Computed values

Crystal  Symmetry  System  Method  Calculated energy band gap [eV]  observed
tellurium trioxide  C2/m, #12  2D sheet, number of layers: 2  N12-SX  4.47  bulk TeO3 (VF3-type rhombohedral (phase I, beta-TeO3), R-3c): band gap 3.25 eV (powder)
Y2GaTe  Cmcm  (001) surface, 4.1 Å film  HSE  0.00  -
Br2HTl  -  (100) slab, ~7 Å thick, indexed on the ordered crystal's axes  WC  2.74  -
GeHf6Sn2  -  (10-10) slab, approximately 13 Å thick, indexed in the ordered unit cell, with Zn on the outermost Sn sites  GGA-PBEsol  0.00  -
β-TaNO  P21/c  (100) surface, 14.7 Å film  HSEsol  2.66  bulk TaNO (P21/c): band gap 2.5 eV (approximate value)
In4SSe3  -  2D sheet  HSE  2.33  -
MgPt2Si2Sr  P-3m1, #164  -  GGA-PBEsol  0.00  -
MnNiO8S2  P-3m1, #164  -  r²SCAN  2.46  -
HfMoO4  I41/amd, #141  -  N12  0.57  -
(010)-oriented GeNiP3 surface  Cc, #9  10.6 Å thick film  HISS  0.00  -
Ca2PtAu  Amm2  (010) surface, 3.9 Å film  HSE  0.00  -
half-Heusler HfPbPt  F-43m, #216  -  HISS  1.03  -
Hf2AsP  P63/mmc  -  HSE  0.00  -
φ-AgIn2  I4/mcm  -  r2SCAN+SOC  0.00  band gap 0 eV (C16, a metal, no gap)
Hf3IrAl3Si2  P-62m  (10-10) surface, 5.7 Å film  r2SCAN+D3(BJ)  0.00  -
(11-20)-oriented NaS2Sc surface  R-3m, #166  5.6 Å thick film  HSE  2.45  -